Al1 In5 Sb6 [R3] by SevenNet-0 (machine-learned potential) → elastic stiffness constant C44 11.17 GPa, Voigt-Reuss-Hill Poisson ratio ν_VRH 0.354, hardness (Vickers, empirical estimate) 1.878 GPa, polycrystalline longitudinal elastic wave velocity vl 3.255 km/s, speed of sound (shear waves, polycrystal) 1.548 km/s, Debye temperature (elastic) 157.8 K
Ca1 Mg3 [Pm-3m], lattice parameters set to Mg3Y values by r²SCAN (remark: without LO-TO splitting) → highest Γ-point phonon frequency 251 cm⁻¹
Cu2GeS3 [Imm2] by HSE06 (remark: doubtful) → calculated Eg 0.75 eV; vs measured: Cu2GeS3 (Cc): band gap 1.65 eV (powder, 295 K, quantum-efficiency edge)
Sr3Co2O6 [I4/mmm] by PBEsol → mean atomic volume 12.7 A^3/atom
Au2 Re1 Ti3 [P4/mmm] by HSE06 → calculated Eg 0.00 eV
Co1 Ni4 Pd1 [P3m1], +2.4% [11-20] uniaxial strain, lateral dimensions fixed by SCAN+rVV10 → total magnetic moment per atom 0.86 μB/atom
C4 Hf3 Zr1 [Cmmm], lattice parameters set to ZrTa3C4 values by PBEsol → room-temperature resistivity 10.1 μΩ cm
Ge2 S2 Sb2 Te3 [R3m] by rVV10 → Hill-averaged shear modulus GH 15.30 GPa, Young's modulus (Voigt–Reuss–Hill average) 39.92 GPa, elastic stiffness constant C11 66.23 GPa, elastic stiffness constant C12 31.51 GPa, elastic stiffness constant C13 22.12 GPa
Mg2 Se1 Te3 Zn2 [P-4m2], +2.25% shear, axes [100] and [001] by HSE06 → calculated smallest direct gap 2.488 eV, strain-induced change in total energy 1.040 meV atom⁻¹, shear stress 0.500 GPa
Cd2 Se4 Te1 Zn3 [Imm2] by PET-MAD-S 1.6+D3(BJ) (machine-learned potential) → Hill-averaged shear modulus GH 21.71 GPa, Young's modulus (Voigt–Reuss–Hill average) 57.49 GPa, Voigt-Reuss-Hill Poisson ratio ν_VRH 0.324, polycrystalline longitudinal elastic wave velocity vl 3.865 km/s, speed of sound (shear waves, polycrystal) 1.972 km/s, Debye temperature (elastic) 222.9 K
TaWRu4Pt2 [C2/m] by r²SCAN → E_form -0.29 eV atom⁻¹
C5 Si4 Ti1 [I-4m2] by PET-MAD-S 1.6+D3(BJ) (machine-learned potential) (remark: without LO-TO splitting) → highest Γ-point phonon frequency 898 cm⁻¹
Ca2 S1 Se2 Sn1 [Imm2], +2.25% biaxial strain parallel to (001), zero out-of-plane strain by PBEsol (remark: without LO-TO splitting) → highest Γ-point phonon frequency 201 cm⁻¹
CsTlInNbTe4 [I222] by mBEEF (remark: doubtful) → conduction-band effective mass 0.95 m_e
Pt1 S2 Se2 V1 [P3m1] by HSE06+D3(BJ) (remark: doubtful: it includes the strain energy of another functional's geometry) → E_form -0.67 eV atom⁻¹
K1 O1 Rb1 [R-3m] by PBEsol → conduction-band effective mass 0.36 m_e